Simulation summary

crystal & symmetry & functional & result & observed \\
\hline
palladium(II) sulfate & #84 & r2SCAN meta-GGA & me* (∥ ab) 12 m_0; electron effective mass along the c axis 6.6 m_0 & - \\
C8H7KO2S & P21/c & r2SCAN+rVV10 & electron effective mass at 16° from the a axis 14 m_0; electron effective mass along the b axis 19 m_0; electron effective mass me* at 16° from the (001) normal 30 m_0 & - \\
Ta3W2 & I4/mmm & r2SCAN meta-GGA & real part of the dielectric function at 633 nm 1.5; dielectric loss factor ε″ at 633 nm wavelength 21 & - \\
anti-La2O3-type Mg3Sb2 & - & r2SCAN+rVV10 & basal-plane hole effective mass 1.1 m_0; hole effective mass along c 0.12 m_0 & hole mass 0.9 m_e (single crystal, in the basal plane, 20 K, ARPES band curvature along Gamma-K), hole mass 0.16 m_e (single crystal, along c, 20 K, ARPES band curvature along Gamma-A) \\